DFT-PBEsol predicts that Ru2Co2Ni (P2/m, #10) (biaxially strained by -3% in the (001) plane) has a theoretical bandgap of 0.0 eV. SevenNet-l3i5+D3(BJ) (machine-learned potential) predicts that AgAuS (P21/m, #11) (biaxially strained by +2% in the (100) plane) has a mean atomic volume of 22 Å³/atom. In the lab, ThO2 (Fm-3m) at ambient pressure shows a highest zone-centre phonon of 465.7 cm⁻¹ (Raman). DFT-r2SCAN gives thorium(IV) oxide (Fm-3m, #225) (pressure: 9 GPa) (remark: without LO-TO splitting) a maximum zone-center phonon frequency (no LO-TO splitting) of 479 cm⁻¹. r2SCAN+rVV10 predicts that BaMn2Bi2 (I4/mmm, #139) (pressure: 1 GPa) has a mean atomic volume of 29 Å³/atom. SOGGA predicts that Be2SrAs2 (P-3m1) has an E_f of -0.6 eV atom⁻¹. DFT-r2SCAN predicts that Cu2Sn (P-3m1, #164) (same cell size and shape as Cu2Al) has a DOS near EF (about ±0.2 eV) of 0.278 states/eV per atom. SevenNet-l3i5 (machine-learned potential) predicts that TaNbRu4Pt2 (I4/mmm, #139) has an E_f of -0.4 eV atom⁻¹. DFT-PBEsol predicts that SnGe (P-6m2, #187) (+0.75% uniaxial strain parallel to [0001]) has a mean atomic volume of 29 Å³/atom. DFT-PBEsol gives RbSiH2 (C2, #5) (biaxially strained by +2% in the (100) plane) a static dielectric constant of 6. DFT-r2SCAN gives CsRb2PF6 (R3, #146) a minimum optical phonon frequency ω_min at the Γ point (imaginary modes negative) of 52.17 cm⁻¹. MACE-MPA-0 (machine-learned potential) gives Mo2RhC (P63/mmc, #194) a polycrystalline shear modulus in the Voigt-Reuss-Hill approximation of 83.82 GPa, a Hill-averaged Young's modulus of 221.3 GPa, an elastic stiffness constant C11 of 280.8 GPa, an elastic stiffness constant C12 of 124.9 GPa, an elastic stiffness constant C13 of 183.8 GPa and an elastic stiffness constant C33 of 340.1 GPa. DFT-PBEsol predicts that SrLaAg2As2 (P-3m1, #164) (remark: without LO-TO splitting) has a maximum zone-center phonon frequency (no LO-TO splitting) of 198 cm⁻¹. PBEsol+DMFT predicts that MnCo3Ni (Cm, #8) has a maximum long-time d-shell magnetic moment in the paramagnetic phase of 1.887 Bohr magnetons, a largest unscreened (instantaneous) d-shell local moment of 2.689 Bohr magnetons and a quasiparticle mass renormalisation of 2.360. r2SCAN+rVV10 predicts that CuSnF6 (P-1, #2) (-3% uniaxial strain parallel to [010]) has a theoretical bandgap of 1.0 eV. HSE12 gives NbPtAl (F-43m) a theoretical minimum direct band gap of 0.913 eV and a directional harmonic mean hole mass ⟨1/mh*⟩⁻¹ of 0.224 mₑ. SevenNet-l3i5 (machine-learned potential) gives Ca4MgSe5 (R-3m, #166) a mean atomic volume of 25 Å³/atom. DFT-HSE06 predicts that PbCdSn2Te4 (P2/m, #10) (-1.6% uniaxial strain parallel to [001]) has a mean atomic volume of 31 Å³/atom. B3LYP predicts that Al5NP4 (Imm2) has a theoretical minimum direct band gap of 1.924 eV. DFT-HSE06 predicts that Be2ZnHgS4 (P-42m, #111) (remark: without LO-TO splitting) has a maximum zone-center phonon frequency (no LO-TO splitting) of 547 cm⁻¹. As measured, unstrained Zr3N4 (cubic (c-Zr3N4), I-43d) has a band gap of 1.6 eV. DFT-HSE06 predicts that c-trizirconium tetranitride (I-43d, #220) (+2% (001) biaxial strain, out-of-plane dimension fixed) has a theoretical minimum direct band gap of 1.562 eV, an E(ε) − E(0) of 12.33 meV per atom and a ⟨σ∥⟩ (tension positive) of 8.000 GPa. vdW-DF-cx predicts that Cd2Mg2SeTe3 (R3m, #160) has an E_f of -0.7 eV atom⁻¹. DFT (LDA) gives LuAlSn (P-6m2, #187) (remark: doubtful) an average electron speed at the Fermi level of 5.953 10⁵ m/s. DFT (LDA) gives Ca6SeS5 (P-62m, #189) a minimum optical phonon frequency ω_min at the Γ point (imaginary modes negative) of 128.6 cm⁻¹. DFT-HSE06 predicts that NaAlSnS4 (I-4) has a theoretical bandgap of 3.9 eV. DFT-r2SCAN gives W2MoSiC4 (P3m1) a DOS near EF (about ±0.2 eV) of 0.465 states/eV per atom. DFT (LDA) predicts that Al2SnSe (I-42d, #122) (remark: doubtful) has a directional harmonic mean hole mass ⟨1/mh*⟩⁻¹ of 0.473 mₑ. DFT-PBEsol gives La2AuAg3 (Pmm2, #25) a bulk modulus of 69 GPa. DFT-r2SCAN predicts that GaIn3PAs3 (Pmm2) has a theoretical bandgap of 0.3 eV. HLE16 predicts that Li2HgSnSeTe3 (Cm) has a theoretical minimum direct band gap of 1.038 eV. DFT-PBEsol gives disodium peroxide (P63/mmc, #194) (pressure: 3 GPa) a static dielectric constant of 6. As measured, unstrained Cd2ZnSe3 (alloy, P63mc) has a band gap of 1.99 eV (295 K, photoluminescence). DFT-HSE06 predicts that Cd2ZnSe3 (Cmc21, #36) (same cell size and shape as Cd2ZnS3) has a theoretical bandgap of 2.2 eV. DFT-PBEsol gives Pt6Al2B (Fm-3m) (on the lattice of Rh6Al2B) a DOS near EF (about ±0.2 eV) of 0.418 states/eV per atom.